First-principles data

RhAcH6 (R-3m) was studied in GGA-PBEsol, where its formation energy from the elements equals -0.54 eV/atom. Ni2PdCo (P4/mmm) was studied in r2SCAN-L (remark: doubtful: the cell isn't fully relaxed), where its magnetic moment per atom equals 0.91 μ_B/atom. Within r²SCAN, Cd5HgSTe5 (P3m1) is found to have a formation energy from the elements of -0.52 eV/atom. Within GGA-PBEsol, NaLiCdO2 (C2/m) (+2.25% biaxial strain in the (001) plane, other dimensions held) (remark: without LO-TO splitting) is found to have a highest optical phonon frequency at Γ of 528 1/cm. Within GGA-PBEsol, K3CsFr2Cl6 (C2/m) is found to have a formation energy from the elements of -1.96 eV/atom. Within r²SCAN, AgYSrSe3 (C2/m) is found to have a mean atomic volume of 26.2 Å^3/atom. Within r²SCAN, Au2TiHf (P4mm) ((001)-plane biaxial strain: -0.75%) is found to have a mean atomic volume of 18.0 Å^3/atom. Tl2MgSe4 (P-42m) (constrained to the MgIn2Se4 lattice) was studied in HSE, where its calculated smallest direct gap equals 1.093 eV. RhPtFeGe (F-43m) was studied in r²SCAN, where its mean atomic volume equals 14.1 Å^3/atom. Ir3InAl2 (P4/mmm) (on the lattice of Ni3InAl2) was studied in r²SCAN, where its c-axis resistivity scaling figure of merit (ρ0λ) equals 22.97 10⁻¹⁶ Ω m². Within rev-vdW-DF2, AlRu (P213) is found to have an electronic density of states near the Fermi level (within about 0.2 eV) of 0.780 states/eV per atom. MgLi2Sr2O2Se2 (I4/mmm) was studied in MACE-MPA-0+D3(BJ) (machine-learned potential), where its mean atomic volume equals 16.9 Å^3/atom. Within GGA-PBEsol, MoZrCrRu (P4mm) is found to have a min. optical phonon freq. at Γ (imag. as negative) of 108.5 1/cm. Zn2Mg3O5 (R-3m) was studied in rigid-ion Morse (force field), where its bulk modulus B0 equals 177 GPa. Within GGA-PBEsol, ZnCd2BeSe4 (R3m) is found to have a Debye temperature from elastic constants of 228.8 K. Within r²SCAN, YMg2 (I4/mmm) is found to have a formation energy from the elements of -0.07 eV/atom. As measured, YMg2 (P63/mmc) has a formation enthalpy of -36.01 kJ/mol (calorimetry). Within HISS, D022 Pd3V ((001)-plane biaxial strain: +2%) (remark: doubtful: the cell isn't fully relaxed) is found to have an electronic density of states near the Fermi level (within about 0.2 eV) of 0.265 states/eV per atom, a spin polarization near the Fermi level of -31.64 %, a max. atomic spin moment ms of 2.487 μ_B, a strain energy of 9.053 meV per atom and an avg. in-plane stress (+ = tension) of 5.259 GPa. Within HSE, PbSe (P4/nmm) is found to have a calculated Eg of 0.65 eV. As measured, PbSe (phase not stated) has a band gap of 0.27 eV (300 K, direct, at L point). W7Ta2 (P-3m1) was studied in r²SCAN, where its mean atomic volume equals 16.3 Å^3/atom. Within r²SCAN, WP (P63/mmc) (starting prototype: NiAs) is found to have an electronic density of states near the Fermi level (within about 0.2 eV) of 0.358 states/eV per atom, a mean Fermi velocity ⟨vF⟩ of 7.142 10⁵ m/s, a Drude plasma energy ħω_p averaged over directions of 6.094 eV, a Drude plasma frequency for light polarized in the basal plane of 5.414 eV, a ħω_p,c of 7.265 eV and a mean ρ0 × λ over crystal directions of 10.39 10⁻¹⁶ Ω m². Within r2SCAN-L, AgCs5Cl4 (I4/mmm) (constrained to the Cs5AgBr4 lattice) is found to have a calculated Eg of 1.77 eV. Within HSE12s, RuCr2 (Fd-3m) is found to have a calculated Eg of 0.00 eV. TaTi5 (P-62m) was studied in HSE, where its electronic density of states near the Fermi level (within about 0.2 eV) equals 0.954 states/eV per atom. Na3IF2 (P-3m1) was studied in HSE, where its electron effective mass m* equals 0.48 m0. BiBa2SbO5 (P21) was studied in r2SCAN+D4, where its formation energy from the elements equals -2.21 eV/atom. Sn2CuAu2Co (Immm) was studied in PET-OMat-S (machine-learned potential) (remark: not the ground state; without LO-TO splitting), where its highest optical phonon frequency at Γ equals 184 1/cm. Within GGA-PBEsol, RuV2Ti (F-43m) (remark: without LO-TO splitting) is found to have a highest optical phonon frequency at Γ of 290 1/cm. Within HSEsol, AuYO2 (R-3m) is found to have a calculated Eg of 3.57 eV. Within HISS, MnCuYGe2 (I-4m2) (+1.5% uniaxial strain parallel to [110]) is found to have a calculated Eg of 0.00 eV. CoPdAg2In (P3m1) (+1.6% biaxial strain in the (0001) plane) was studied in r2SCAN+rVV10, where its electronic density of states near the Fermi level (within about 0.2 eV) equals 0.491 states/eV per atom, its spin polarization near the Fermi level equals -26.84 %, its max. atomic spin moment ms equals 2.101 μ_B, its strain energy equals 4.870 meV per atom and its avg. in-plane stress (+ = tension) equals 2.659 GPa. Within LDA, Hg2SeS (P1) (remark: doubtful: it includes the strain energy of another functional's geometry) is found to have a formation energy from the elements of -0.18 eV/atom. Within SevenNet-l3i5 (machine-learned potential), Mg5SSe4 (I4/mmm) is found to have a mean atomic volume of 20.3 Å^3/atom.